{"compound": "Fe1 Mn1 Sn4", "space_group": "I4/mcm", "method": "r2SCAN", "bulk modulus [GPa]": 69}
{"compound": "monoclinic Gd₂WO₆", "method": "r2SCAN", "bulk modulus [GPa]": 125}
{"compound": "Ti2NiAl", "space_group": "I4/mmm", "method": "r2SCAN", "bulk modulus [GPa]": 136}
{"compound": "TaMo5", "space_group": "Cmmm", "method": "r2SCAN", "bulk modulus [GPa]": 262}
{"compound": "low clinoenstatite MgSiO₃", "method": "r2SCAN", "bulk modulus [GPa]": 116, "observed": "bulk modulus 111.1 GPa (single crystal, single-crystal X-ray diffraction under pressure)"}
{"compound": "Ge2 S4 Si1", "space_group": "P2₁/c", "method": "r2SCAN+rVV10", "bulk modulus [GPa]": 18}
{"compound": "ZnGa4Al15", "space_group": "P4/mmm", "method": "r2SCAN", "bulk modulus [GPa]": 84}
{"compound": "Na2 Rb1 Si17", "space_group": "Fd-3m", "method": "r2SCAN", "bulk modulus [GPa]": 82}
{"compound": "Sc3FeGe3", "space_group": "C2/m", "method": "r2SCAN", "bulk modulus [GPa]": 100}
{"compound": "Ba2FeAs2", "space_group": "Ibam", "method": "r2SCAN+rVV10", "bulk modulus [GPa]": 43}
{"compound": "TiGeSi", "space_group": "C2/c", "method": "r2SCAN", "bulk modulus [GPa]": 135}
{"compound": "Co1 Cu1 N1 Ni2", "space_group": "P4/mmm", "method": "r2SCAN", "bulk modulus [GPa]": 214}